Simulation summary

Q: What does r2SCAN give for the (110) surface plane of orthorhombic CoFe₃B₂ [Fmm2, No. 42] (d_slab = 5.4 Å) (remark: doubtful: it includes the strain energy of another functional's geometry)?
A: The surface energy per unit area is 2.69 J/m^2.

When SnSSe (alloy, P-3m1) is measured, the band gap is 1.59 eV (nanostructure, diffuse reflectance).
Q: What does LDA give for a two-dimensional crystal of hexagonal SnSSe [P6₃mc, No. 186] (1 ML)?
A: The theoretical electronic band gap is 0.86 eV.

Q: What does optB88-vdW give for the (010) surface of Ge5Si [Imm2] (18.2 Å film, hydrogen-capped)?
A: The ionisation energy is 4.50 eV.

In experiments on TiS (P-6m2), a = 3.287, c = 3.21 Å (powder). In experiments on TiS (hexagonal, P63/mmc), the density is 4.46 g/cm³ (theoretical density).
Task: estimate the PBE result for hexagonal titanium monosulfide (TiS) [P6̄m2, No. 187].
Answer: length of lattice vector a 3.268 Å, c 3.221 Å, crystal density 4.454 g cm⁻³, mean nearest-neighbor separation 2.481 Å and minimum distance between any two atoms 2.481 Å